Simulation summary

DFT-PBE gives a (10-11) film of AlB2 (about 12 Å thick, with Mn for the outermost Al) a net magnetic moment of 0.33 μB per atom.
DFT-PBEsol predicts that FeB-type MnB has a net magnetic moment of 0.89 μB per atom. Experiment gives it a saturation moment per atom of 0.9182 μB (powder, magnetometry).
DFT (LDA) predicts that a (010)-oriented surface of Fe1 H1 Se2 (Pnnm) (5.9 Å film) has a net magnetic moment of 0.48 μB per atom.
DFT-PBE gives FePbGeTaO6 (F-43m) a net magnetic moment of 0.25 μB per atom.
DFT-r2SCAN gives the (10-10) surface of PdNi2 (P-3m1) (4.6 Å film) a net magnetic moment of 0.71 μB per atom.
DFT-PBE predicts that a (111)-oriented surface of vacancy-ordered double perovskite Cs2MoCl6 (Fm-3m) (18.4 Å film) has a net magnetic moment of 0.22 μB per atom.
DFT-PBEsol predicts that a (100) film of Ni3 Pd2 (about 7 Å thick ({211} on the underlying cubic axes)) has a net magnetic moment of 0.59 μB per atom.
DFT-r2SCAN gives a (100) film of Mn1 P1 (about 8 Å thick, with Te for the outermost P) a net magnetic moment of 1.24 μB per atom.
DFT-PBE predicts that a (10-10)-oriented surface of B1 C1 Fe1 (P6_3mc) (4.7 Å film) (remark: doubtful: the cells may differ in a second way, such as a distortion that only some of them made, so their differences needn't come from the stated change) has a net magnetic moment of 0.86 μB per atom.
DFT-PBEsol gives a (11-20)-oriented surface of delafossite PdCoO2 (8.4 Å film) a net magnetic moment of 0.13 μB per atom.
WC gives a (111)-oriented surface of fcc Ni (6.1 Å film) (remark: doubtful) a net magnetic moment of 0.65 μB per atom.
DFT-PBE predicts that Bi3 Co1 Mn1 Sb1 (Pm) has a net magnetic moment of 0.45 μB per atom.
DFT-PBEsol gives a (100)-oriented surface of Co1 Mn1 Si1 (Pnma) (8.4 Å film) a net magnetic moment of 1.30 μB per atom.
DFT-PBE predicts that a (100) film of Cr1 O2 (about 9 Å thick, with Se for the outermost O) has a net magnetic moment of 0.69 μB per atom.
r2SCAN+rVV10 gives a (11-20)-oriented surface of Se1 V1 (P6_3/mmc) (7.3 Å film) (remark: not the ground state) a net magnetic moment of 1.36 μB per atom.
r2SCAN+rVV10 predicts that a (111) film of Fe3 Ga1 (about 8 Å thick) has a net magnetic moment of 1.93 μB per atom.
DFT-PBEsol predicts that Al1 Co3 Fe2 (P-3m1) has a net magnetic moment of 1.60 μB per atom.
LAK gives the (001) surface of NiWO4 (P2/c) (7.4 Å film) a net magnetic moment of 0.33 μB per atom.
DFT-PBE predicts that Heusler VCo2Sn has a net magnetic moment of 0.75 μB per atom. As measured, VCo2Sn (Fm-3m) has a saturation moment per atom of 0.302 μB (L2_1 Heusler).
r2SCAN0 predicts that Cr2 Mg1 Se4 (Fd-3m) has a net magnetic moment of 0.86 μB per atom.
RPBE predicts that the (110) surface of monoclinic Cr3Se4 (C2/m) (7.0 Å film) has a net magnetic moment of 1.43 μB per atom.
DFT-PBEsol gives Co2NiAl (I4/mmm) a net magnetic moment of 0.73 μB per atom.
DFT-PBE predicts that a (100)-oriented surface of As2 Cu1 Gd1 (P4/nmm) (7.9 Å film) has a net magnetic moment of 1.74 μB per atom.
DFT-PBEsol gives a (11-20) film of Co1 Pt1 (about 8 Å thick ({110} on the underlying cubic axes), with Ir for the outermost Co) a net magnetic moment of 0.91 μB per atom.
DFT-r2SCAN predicts that the (010) surface of Nb2WVO8 (Cmm2) (6.8 Å film) (remark: not the ground state) has a net magnetic moment of 0.25 μB per atom.
DFT-r2SCAN predicts that a sheet of MnP2SnSeS5 has a net magnetic moment of 0.50 μB per atom.
PBE+D3(BJ) gives a sheet of As1 Br1 V1 (P3m1) (2 layers) a net magnetic moment of 0.20 μB per atom.
DFT-r2SCAN predicts that the (10-11) surface of NiFe (R-3m) (8.5 Å film) has a net magnetic moment of 1.78 μB per atom.
DFT-PBEsol predicts that a (100)-oriented surface of Fe3 Ni2 (C2/m) (11.3 Å film) has a net magnetic moment of 1.79 μB per atom.
rSCAN predicts that the (001) surface of VCr2O6 (P42/mnm) (17.1 Å film) has a net magnetic moment of 0.56 μB per atom.
DFT-PBE predicts that the (110) surface of VNiP (F-43m) (3.8 Å film) has a net magnetic moment of 0.67 μB per atom.
DFT-PBEsol gives a (110)-oriented surface of Co1 Mn1 Sb4 (P2/m) (5.7 Å film) a net magnetic moment of 0.12 μB per atom.